compound	symmetry	method	result
wulfenite (PbMoO4)	I41/a	a Pourbaix diagram (r2SCAN+rVV10, with tabulated energies of ions and oxides)	peak dissolved plus gaseous atom fraction on an O- and H-free basis for 5 ≤ pH ≤ 9 and 0.6 ≤ E ≤ 1 V 0.0 %; volume of O-bearing solid decomposition products relative to the original material where it is least stable (pH 5 to 9, 0.6 to 1 V) 0.0; largest thermodynamic driving force for aqueous decomposition ΔG<sub>pbx</sub> from 0.6 to 1 V at pH 5 to 9 0.00 eV atom⁻¹; decimal logarithm of the peak solubility in mol/kg for 5 ≤ pH ≤ 9 and 0.6 V ≤ E ≤ 1 V -8.0
RuZn6	Fm-3m	r²SCAN	G 55 GPa; E-modulus 143 GPa
Bi2O2S	Pnnm	r2SCAN+rVV10	magnetic moment 0.00 Bohr magnetons per atom
rubidium gold oxide RbAuO<sub>2</sub>	#63	r2SCAN+rVV10	enthalpy of formation -0.90 eV atom⁻¹